r2SCAN run on Li4 Sn4 Tb3(121) (Immm) finished: r2SCAN molecular adsorption energy of NH3 = -1.15 eV
r2SCAN run on Ca1 O3 Si1 (C2/c) finished: average volume per atom = 12.5 Å^3/atom [measured: Ca1 O3 Si1 (P-1): volume 12.56 Å³/atom (diffraction)]
RPBE run on B2 IrAl (Pm-3m), (110) surface finished: RPBE ΔE_ads(*O) = 0.04 eV, RPBE adsorption energy of OH = -0.09 eV, difference in adsorption energy (O minus OH) calculated with the RPBE functional = 0.13 eV
r2SCAN run on Cu16 Ge8 Hg7 Mn1 S32 (Cm) (remark: the magnetic order is undecided) finished: maximum on-site magnetic moment = 4.20 μB, saturation magnetization = 0.05 T, energy gain of the FM state over the most stable alternative spin configuration = 0.0 meV per magnetic atom